DFT results

Formula & Symmetry & Case & experiment & Functional & Remark & Result \\
\hline
NaBeSb & P4/nmm & - & - & DFT-HSE06 & - & calculated minimum direct band gap 1.038 eV; direction-averaged hole mass m$_h$ (harmonic mean) 0.238 m0 \\
Nb$_6$C$_2$ON$_3$ & Cm & - & - & DFT-HSE06 & - & calculated band gap E$_g$ 0.00 eV \\
Sr$_2$Mg$_2$SiGe & Pmc2$_1$ & - & - & revM06 & - & calculated band gap E$_g$ 1.48 eV \\
Mg$_5$CdTeS$_2$Se$_3$ & Pmm2 & - & - & revTPSS & doubtful: it includes the strain energy of another functional's geometry & ΔH$_f$ -1.16 eV per atom \\
CsRbAu$_2$I$_2$F$_4$ & Cm & - & - & DFT-HSE06 & doubtful: it includes the strain energy of another functional's geometry & ΔH$_f$ -1.48 eV per atom \\
Ta$_2$MoNi & P4/mmm & - & - & PET-OMat-S (machine-learned potential) & - & modulus of rigidity (Hill average) 68.71 GPa; E$_{VRH}$ 185.6 GPa; elastic stiffness constant C$_{11}$ 322.0 GPa; elastic stiffness constant C$_{12}$ 170.8 GPa; elastic stiffness constant C$_{13}$ 142.1 GPa; elastic stiffness constant C$_{33}$ 314.5 GPa \\
Sc2InGaN4 & Amm2 & -3.6% uniaxial strain along [100] & - & DFT-HSE06 & - & calculated minimum direct band gap 2.971 eV \\
Ta$_6$AlSn & Pm$\bar{3}$ & - & - & DFT-r2SCAN & - & ΔH$_f$ -0.11 eV per atom \\
Y2HfN3 & I4/mmm & - & - & DFT-PBEsol & - & compression modulus 200 GPa \\
CaFeO$_4$ & I4$_1$/a & - & - & r2SCANh & - & calculated band gap E$_g$ 2.49 eV \\
ordered InAs$_{0.75}$Sb$_{0.25}$ & Amm2 & - & - & DFT-HSE06 & - & calculated band gap E$_g$ 0.00 eV \\
InGa$_3$P$_2$As$_2$ & P3m1 & at 1 GPa & - & DFT-HSE06 & - & (V − V$_0$)/V$_0$ -1.306 % \\
KFeF6 & R-3m & - & - & DFT-PBEsol & - & modulus of rigidity (Hill average) 6.88 GPa; E$_{VRH}$ 18.10 GPa; elastic stiffness constant C$_{11}$ 25.57 GPa; elastic stiffness constant C$_{12}$ 13.07 GPa; elastic stiffness constant C$_{13}$ 8.55 GPa; elastic stiffness constant C$_{33}$ 35.53 GPa \\
B2 VRu & - & - & volume 13.37 Å³/atom (diffraction) & r2SCAN+rVV10 & - & atomic volume 13.3 Å^3/atom \\
CoSnSb & F$\bar{4}$3m & - & - & PBEsol+DMFT & - & largest long-lived d-shell local moment in the paramagnetic state 0.134 μB; instantaneous d-shell moment (maximum over sites) 1.338 μB; mass enhancement factor 1.274 \\
Sc$_2$InAlN$_4$ & Cmmm & - & - & SevenNet-0 (machine-learned potential) & - & compression modulus 208 GPa \\
YCuTe2 & P2/m & - & - & DFT-PBEsol & - & atomic volume 26.6 Å^3/atom \\
galena (PbS) & - & - & highest zone-centre phonon 65.04 cm⁻¹ (300 K, zone-centre TO phonon) & DFT-PBEsol & without LO-TO splitting & top zone-centre optical mode 72 cm-1 \\
SrCoO$_6$Br & P312 & +1% uniaxial strain along [0001] & - & DFT-r2SCAN & - & total energy per atom referenced to zero strain 0.517 meV atom⁻¹; σ$_{uniaxial}$ (tensile > 0) 1.326 GPa \\
LaNiGa$_3$ & I4mm & - & - & DFT-HSE06 & - & calculated band gap E$_g$ 0.00 eV \\
Al$_4$ZrTiO$_{10}$ & Amm2 & - & - & DFT (LDA) & - & direction-averaged hole mass m$_h$ (harmonic mean) 1.072 m0 \\
Lu$_2$CrO$_6$ & I$\bar{4}$2m & +4.5% shear strain between [110] and [001] & - & DFT-r2SCAN & - & mean nearest-neighbour distance 1.893 Å; minimum first-shell coordination distance d$_{min}$ of Lu 2.212 Å; d$_{max}$ from Lu to its first coordination shell 2.269 Å \\
CsCdTlF₄ & I4mm, no. 107 & - & - & DFT-PBEsol & - & effective mass of electrons 0.59 m0 \\
Ba$_2$Sr$_2$Mg$_4$Si$_3$Ge & I4mm & - & - & DFT-PBEsol & - & mean density of states in a window of roughly ±0.4 eV centred on E$_F$ 0.160 states/eV per atom; modulus of rigidity (Hill average) 28.33 GPa; E$_{VRH}$ 68.92 GPa; maximum zone-centre phonon frequency ω$_{max}$ of the modelled cell 286.8 cm-1; ΔH$_{mix}$ relative to BaSrMg$_2$Si$_2$ (P4mm) and BaSrMg$_2$Ge$_2$ (P4mm) -0.433 meV atom⁻¹; ν$_H$ 0.216 \\